Pb<sub>2</sub>Mn<sub>2</sub>Y [I4/mmm, no. 139] | HISS (remark: not the ground state; without LO-TO splitting) | highest zone-center phonon: 187 cm⁻¹
ThOHCl [R-3m] | r2SCAN+D3(BJ) (remark: without LO-TO splitting) | highest zone-center phonon: 1328 cm⁻¹
Ti3Ni [P4/mmm] | r2SCAN (remark: without LO-TO splitting) | highest zone-center phonon: 283 cm⁻¹
YWO4 [Cmmm], -2% biaxial strain in the (001) plane | HSE06 (remark: without LO-TO splitting) | highest zone-center phonon: 854 cm⁻¹
Ti<sub>2</sub>WHfC<sub>4</sub> [Pmmm, no. 47] | PET-OMat-S (machine-learned potential) (remark: without LO-TO splitting) | highest zone-center phonon: 709 cm⁻¹
BiSn<sub>6</sub>Au<sub>3</sub>Sb<sub>2</sub> [C2/m, no. 12] | r2SCAN (remark: without LO-TO splitting) | highest zone-center phonon: 124 cm⁻¹
Sc<sub>3</sub>Sb<sub>2</sub>Se [Immm, no. 71], ε_[100] = -3.6%, uniaxial | PBEsol (remark: without LO-TO splitting) | highest zone-center phonon: 255 cm⁻¹
Ta4MoPd [P4/mmm] | EAM (force field) (remark: without LO-TO splitting) | highest zone-center phonon: 184 cm⁻¹
CuLaBaSe<sub>3</sub> [Cmcm, no. 63] | PBEsol0 (remark: without LO-TO splitting) | highest zone-center phonon: 192 cm⁻¹
MgGeO3 [P21/m], +3.6% biaxial strain in the (001) plane, other dimensions held | HSE06+D3 (remark: without LO-TO splitting) | highest zone-center phonon: 835 cm⁻¹; vs experiment: unstrained MgGeO3 (R-3): highest zone-centre phonon = 722 cm⁻¹ (powder, Raman and infrared spectroscopy)
Fe5Ge [P-3m1] | r2SCAN (remark: without LO-TO splitting) | highest zone-center phonon: 299 cm⁻¹
ordered BiSeI<sub>0.5</sub>Br<sub>0.5</sub> [Pm, no. 6], ε_[001] = +2.4%, uniaxial | HSE06+D3 (remark: without LO-TO splitting) | highest zone-center phonon: 182 cm⁻¹